HSE06@PBE predicts that Ge3Si3N8 [Imm2] ((100) in-plane biaxial strain of +2.25%) has a calculated smallest direct gap of 3.344 eV. HSEsol predicts that BiCl3 [Pm-3m] has a calculated smallest direct gap of 1.546 eV. HSE06@PBE gives GaYBN3 [Cmcm] a calculated smallest direct gap of 1.795 eV. GFN1-xTB (tight binding) predicts that WS2 [P63/mmc] (+1% (0001) biaxial strain, out-of-plane dimension fixed) has a calculated smallest direct gap of 1.989 eV. Measurements on unstrained WS2 (P63/mmc) find a smallest direct gap of 1.97 eV (spectroscopic ellipsometry). HSE gives SnS [Pnma] (-2.4% (010) biaxial strain, out-of-plane dimension fixed) (remark: doubtful: the k-points may have missed a band edge, or a crossing of bands) a calculated smallest direct gap of 1.327 eV. Measurements on unstrained SnS (orthorhombic, Pnma) find a smallest direct gap of 1.3 eV (approximate). HSE predicts that Al2NP [P3m1] has a calculated smallest direct gap of 0.180 eV. PBE+D3(BJ) predicts that TiSn2S3Se3 [P3m1] (-0.8% uniaxial strain along [1-100]) (remark: doubtful: the cells may differ in a second way, such as a distortion that only some of them made, so their differences needn't come from the stated change) has a calculated smallest direct gap of 0.366 eV. GW (G0W0 from PBE) gives WSO6 [P4mm] a calculated smallest direct gap of 2.605 eV. GGA-PBEsol predicts that half-Heusler ThPtSn has a calculated smallest direct gap of 0.785 eV. HSE predicts that scheelite-type YVO4 has a calculated smallest direct gap of 4.332 eV. In the lab, YVO4 (I41/amd) shows a band gap of 3.5 eV (host of activated phosphor). HSE06@PBE predicts that InGa3N4 [Amm2] (-1.5% (010) biaxial strain, out-of-plane dimension fixed) has a calculated smallest direct gap of 1.877 eV. When InGa3N4 (alloy, P63mc) is measured, the band gap is 2.55 eV (film, 105 nm, 295 K, optical transmission). HSEsol gives wurtzite AlN (at p = 6 GPa) a calculated smallest direct gap of 5.603 eV. As measured, AlN (wurtzite, P63mc) at ambient pressure has a band gap of 5.9 eV (300 K).